HSE06@PBE run on Sb2SeTe2 [R3m], sheet, 1 layer finished: calculated lowest direct band-gap energy E_dir = 1.279 eV; vs expt.: bulk Sb2SeTe2 (R-3m): band gap = 0.34 eV (296 K, optical transmission)
HSE06@PBE run on (0 0 1)-oriented yttrium niobate surface [P2/c], film thickness 10.6 Å finished: calculated lowest direct band-gap energy E_dir = 5.589 eV; vs expt.: YNbO4 (C2/c): optical gap = 4.4 eV (at an unstated temperature, from Tauc plots of transmittance, on a single crystal)
DFT (PBE) run on (112̄0)-oriented SnGe₂SeTe₂ surface [P3m1], film thickness 6.4 Å (remark: doubtful: the cell's symmetry or starting geometry may have kept it from a lower structure) finished: calculated lowest direct band-gap energy E_dir = 0.831 eV
DFT (PBEsol) run on In3P2As [P3m1], (11-20) surface, 4.2 Å film finished: calculated lowest direct band-gap energy E_dir = 1.756 eV
HSE06@PBE run on baddeleyite-type NbNO [P21/c], (010) surface, 5.0 Å film finished: calculated lowest direct band-gap energy E_dir = 2.047 eV; vs expt.: NbNO (P21/c): band gap = 2.1 eV (film)
r²SCAN+rVV10 run on antimony selenide [Pnma], nanosheet, 1 monolayer finished: calculated lowest direct band-gap energy E_dir = 1.078 eV; vs expt.: bulk Sb2Se3 (Pnma): smallest direct gap = 1.22 eV
hybrid DFT (HSE06) run on SnGeBi4Se8 [Cm] finished: calculated lowest direct band-gap energy E_dir = 0.234 eV
DFT (PBEsol) run on (1 0 0)-oriented RbTlO surface [P4/nmm], film thickness 12.7 Å finished: calculated lowest direct band-gap energy E_dir = 1.066 eV
DFT (PBEsol) run on (112̄0)-oriented MgZn₃O₄ surface [R3m], film thickness 4.8 Å finished: calculated lowest direct band-gap energy E_dir = 1.792 eV; vs expt.: MgZn3O4 (alloy, P63mc): band gap = 3.83 eV (film, optical absorption)
HSE06+D3(BJ) run on (112̄0)-oriented CuPt-ordered In₂SbAs surface, film thickness 9.1 Å finished: calculated lowest direct band-gap energy E_dir = 1.215 eV; vs expt.: InAs0.50Sb0.50 (alloy, zinc blende, F-43m): band gap = 0.11 eV (film, 5 K, magneto-infrared transmission)
PW91 run on (1 1 0)-oriented zinc-blende mercury sulfide surface, film thickness 12.5 Å finished: calculated lowest direct band-gap energy E_dir = 0.517 eV; vs expt.: HgS (F-43m): optical gap = 0.54 eV (film, absorption edge from transmission and reflection)
PBE+D3(BJ) run on (0001)-oriented ilmenite-type magnesium metastannate surface, film thickness 9.4 Å finished: calculated lowest direct band-gap energy E_dir = 3.187 eV
PBE+D3(BJ) run on (112̄0)-oriented InAlPSb surface [R3m], film thickness 4.3 Å finished: calculated lowest direct band-gap energy E_dir = 1.801 eV
HSE06@PBE run on Mg₃ZnO₄, (100) surface slab, thickness of about 8 Å, with substitution of the outermost Mg by Sn finished: calculated lowest direct band-gap energy E_dir = 2.886 eV
r²SCAN+D3(BJ) run on rhombohedral bismuth selenide [R3̄m] finished: calculated lowest direct band-gap energy E_dir = 0.419 eV; vs expt.: band gap = 0.3 eV (298 K)
HSE06@PBE run on Ga₄Se₃S [Cm], nanosheet, 1 monolayer finished: calculated lowest direct band-gap energy E_dir = 3.041 eV
HSE03 run on InGaSSe [R3m], sheet, 4 layers finished: calculated lowest direct band-gap energy E_dir = 1.491 eV
DFT (PBE) run on KO3Br [R3m], (11-20) surface, 15.1 Å film finished: calculated lowest direct band-gap energy E_dir = 4.172 eV
DFT (PBEsol) run on (112̄0)-oriented GaAlO₃ surface [R3m], film thickness 6.2 Å finished: calculated lowest direct band-gap energy E_dir = 2.381 eV; vs expt.: GaAlO3 (alloy, R-3c): band gap = 6.45 eV (film, XPS energy-loss onset)
DFT (PBE) run on (0 0 1)-oriented SnGeO₄ surface [I4₁/a], film thickness 5.5 Å finished: calculated lowest direct band-gap energy E_dir = 1.339 eV
PBEsol+D3(BJ) run on InAlS₃ [Cm], nanosheet, 3L finished: calculated lowest direct band-gap energy E_dir = 1.574 eV
HSE06@PBE run on tetragonal barium peroxide finished: calculated lowest direct band-gap energy E_dir = 3.946 eV
DFT (LDA) run on (1 1 0)-oriented chalcopyrite copper gallium diselenide surface [I4̄2d], film thickness 7.9 Å finished: calculated lowest direct band-gap energy E_dir = 1.193 eV; vs expt.: bulk CuGaSe2 (chalcopyrite, I-42d): band gap = 1.67 eV (direct)
HSE06@PBE run on thortveitite-type In2Ge2O7 [C2/m], (110) surface, 5.3 Å film finished: calculated lowest direct band-gap energy E_dir = 3.334 eV; vs expt.: bulk In2Ge2O7 (C2/m): band gap = 4.43 eV